Calculated properties

When NbPt5Pd2 (space group I4/mmm) is calculated with PET-OMAD-S (machine-learned potential) (remark: without LO-TO splitting), the maximum zone-center phonon frequency (no LO-TO splitting) is 205 cm-1.
When ZrNiAuSi2 (space group I-4m2) (on the lattice of ZrNiCuSi2) is calculated with DFT (r2SCAN), the mean nearest-neighbour (NN) spacing is 2.376 Å and the average Au-site bond length (4 nearest neighbors) is 2.328 Å.
When Ti4MnSe8 (space group R-3m) is calculated with PET-OMat-S (machine-learned potential), the lowest zone-centre optic mode frequency (negative when imaginary) is 48.77 cm-1.
We ran DFT (r2SCAN) on AlB4N5 (space group I-4) (-3% uniaxial strain along [001]) and found that its reciprocal of the direction-averaged inverse hole effective mass is 0.596 m_0, its energy difference ΔE with respect to the unstrained lattice is 10.39 meV per atom and its uniaxial stress σ (positive in tension) is -15.91 GPa.
When Pd2Cu3In2 (space group C2/m) (on the lattice of Pd2Au3In2) is calculated with DFT (PBEsol), the density of electronic states g(E) within roughly 0.2 eV on either side of the Fermi level is 0.331 states/eV per atom, the shear modulus (VRH average) is 13.66 GPa, the E_Hill is 37.79 GPa, the Poisson's ratio (Hill) is 0.384, the isotropic aggregate V_P is 2.877 km s⁻¹ and the v_t (polycrystal) is 1.250 km s⁻¹.
When SbCl5 (space group P63/mmc) is calculated with MS0 (remark: doubtful: it includes the strain energy of another functional's geometry), the E_f is -0.70 eV atom⁻¹.
We ran DFT (r2SCAN) on MnCo2B4 (space group Immm) and found that its isotropic aggregate V_P is 8.535 km s⁻¹, its v_t (polycrystal) is 4.960 km s⁻¹ and its Θ_D (elastic) is 833.8 K.
We ran rev-vdW-DF2 on SiSSe (space group P21/c) (remark: doubtful) and found that its reciprocal of the direction-averaged inverse hole effective mass is 1.919 m_0.
We ran DFT (PBEsol) on NbSi2C3 (space group P3m1) (at 9 GPa) and found that its density of electronic states g(E) within roughly 0.4 eV on either side of the Fermi level is 0.232 states/eV per atom.
We ran DFT (PBEsol) on Ag3AsS4 (space group Pmn21) (remark: doubtful: the gap is so narrow that the bands may be inverted) and found that its average electron effective mass is 0.08 m_0.
We ran DFT (PBEsol) on CaPdSn (space group P21/c) and found that its density of electronic states g(E) within roughly 0.4 eV on either side of the Fermi level is 0.425 states/eV per atom, its shear modulus (VRH average) is 15.43 GPa, its E_Hill is 42.25 GPa, its Poisson's ratio (Hill) is 0.369, its isotropic aggregate V_P is 3.437 km s⁻¹ and its v_t (polycrystal) is 1.564 km s⁻¹.
When TiFe3Ga2 (space group P4/mmm) is calculated with DFT (PBEsol), the magnetization M is 0.24 Bohr magnetons per atom.
We ran DFT (r2SCAN) on L12 AgCu3 (space group Pm-3m) (on the lattice of PdCu3) and found that its shear modulus (VRH average) is 56.65 GPa, its E_Hill is 153.7 GPa, its c11 is 217.5 GPa, its c12 is 159.6 GPa, its c44 is 88.56 GPa and its Poisson's ratio (Hill) is 0.357.
When SnAl2GeP4 (space group Fmm2) is calculated with PET-MAD-S 1.6 (machine-learned potential), the volume per atom is 21.4 Å³/atom.
We ran MN15 on matlockite-type BiOBr (-1.5% biaxial strain in the (001) plane) and found that its calculated band-gap energy is 4.86 eV. In experiments on unstrained BiOBr (P4/nmm), the band gap is 2.92 eV (experimental value quoted from Springer Materials).
We ran CAM-B3LYP on Mg2MoInO6 (space group R3) (+2% biaxial strain in the (0001) plane) and found that its maximum atom-resolved spin moment is 0.891 Bohr magnetons.
When Cu2SrSnSe4 (space group I-42m) is calculated with hybrid DFT (HSE06), the volume per atom is 25.5 Å³/atom.
We ran DFT (PBEsol) on MgTe (space group Fm-3m) (+1% uniaxial strain along [001]) and found that its volume per atom is 25.9 Å³/atom. When unstrained MgTe (P63mc) is measured, the volume is 33.00 Å³/atom (diffraction).
We ran DFT (PBEsol) on NaCuMnSe2 (space group Cm) (+1.6% biaxial strain in the (001) plane, other dimensions held) (remark: doubtful) and found that its reciprocal of the direction-averaged inverse hole effective mass is 0.336 m_0.
When Hf5Te4 (space group I4/m) (+1% biaxial strain in the (001) plane) is calculated with DFT (PBEsol), the volume per atom is 23.6 Å³/atom.
When KIrF6 (space group R-3m) is calculated with hybrid DFT (HSE06), the calculated band-gap energy is 1.81 eV.
When YHfNi2 (space group P4/mmm) (on the lattice of YHfIr2) is calculated with revTPSS, the density of electronic states g(E) within roughly 0.2 eV on either side of the Fermi level is 0.725 states/eV per atom and the mean Fermi speed is 3.891 10⁵ m/s.
We ran DFT (PBEsol) on C14H18Br2At2N2 (space group P-1) (-1.5% uniaxial strain along [100]) (remark: doubtful: the cell isn't fully relaxed) and found that its reciprocal of the direction-averaged inverse hole effective mass is 4.240 m_0, its energy difference ΔE with respect to the unstrained lattice is 0.181 meV per atom and its uniaxial stress σ (positive in tension) is -0.133 GPa.
When Ba3Ti2O7 (space group Imm2) is calculated with hybrid DFT (HSE06), the calculated minimum vertical band gap is 3.690 eV.
When BaHfN2O8 (space group P-3m1) is calculated with DFT (r2SCAN), the E_f is -1.43 eV atom⁻¹.
When wurtzite ZnTe (+2% uniaxial strain along [11-20], other dimensions held) is calculated with rMGGAC, the reciprocal of the direction-averaged inverse hole effective mass is 0.380 m_0. Experiment gives unstrained ZnTe (F-43m) a hole mass of 0.65 m_e (298 K).
When MgAu2Al (space group Fm-3m) is calculated with TM, the volume per atom is 16.4 Å³/atom.
When FeNi2Ag (space group P4/mmm) is calculated with SevenNet-0 (machine-learned potential) (remark: doubtful: it relaxed to a cell whose proportions differ from the given one's by over 8%), the bulk modulus B is 96 GPa.
We ran WC on B2 PbSe and found that its volume per atom is 25.4 Å³/atom. Experiment gives PbSe (Fm-3m) a volume of 28.45 Å³/atom (120 K, diffraction).
When Na2TiF6 (space group P-31m) is calculated with DFT (PBEsol), the bulk modulus B is 46 GPa.
We ran hybrid DFT (HSE06) on Pb2ScO3F (space group P4/nmm) and found that its volume per atom is 15.7 Å³/atom.
When Co2Ni3Pd3 (space group P2/m) (-2% uniaxial strain along [010]) is calculated with SevenNet-l3i5 (machine-learned potential), the volume per atom is 12.6 Å³/atom.